GFN1-xTB (tight binding) gives B₄P₂AsSb in #115 ([001] axis strained uniaxially by -3%) a calculated Eg (direct) of 0.991 eV.
DFT (r2SCAN) gives stannite Cu2ZnGeSe4 in I-42m (+1% biaxial strain in the (001) plane) (remark: doubtful: the gap is so narrow that the bands may be crossed or inverted) a calculated Eg (direct) of 0.065 eV. Measurements on unstrained Cu2ZnGeSe4 (I-4) find a band gap of 1.38 eV (powder, diffuse reflectance).
GW (G0W0 from PBEsol) predicts that CsGeF₃ in #161 has a calculated Eg (direct) of 7.024 eV.
DFT (r2SCAN) predicts that magnesium cadmium zinc telluride (MgCd₂Zn₂Te₅) in #44 has a calculated Eg (direct) of 1.596 eV.
hybrid DFT (HSE06) gives indium gallium aluminum phosphide (InGaAl₄P₆) in #156 ((0001) in-plane biaxial strain of -1%) a calculated Eg (direct) of 2.450 eV.
optB88-vdW predicts that GeSb₂Te₄ in #160 ([112̄0] axis strained uniaxially by +3%) has a calculated Eg (direct) of 0.250 eV.
DFT (PBEsol) gives zinc blende ZnS ((111) in-plane biaxial strain of +0.5%) a calculated Eg (direct) of 2.033 eV. In experiments on unstrained ZnS (cubic, F-43m), the band gap is 3.8 eV (single crystal).
MS2 predicts that Y₂S₂Se in #71 has a calculated Eg (direct) of 2.594 eV.
hybrid DFT (HSE06) gives Sr3SSe2 in P-3m1 (+1% uniaxial strain along [1-100]) a calculated Eg (direct) of 3.716 eV, a strain energy of 0.626 meV/atom and a σ (uniaxial, tension positive) of 0.679 GPa.
hybrid DFT (HSE06) gives Cu₂GeO₂ in #15 a calculated Eg (direct) of 2.687 eV.
hybrid DFT (HSE06) predicts that Ge₂S₃ in #148 ([0001] axis strained uniaxially by -1%) has a calculated Eg (direct) of 1.006 eV.
DFT (r2SCAN) predicts that aluminum cadmium indium oxide (AlCdInO₄) in #160 has a calculated Eg (direct) of 1.612 eV.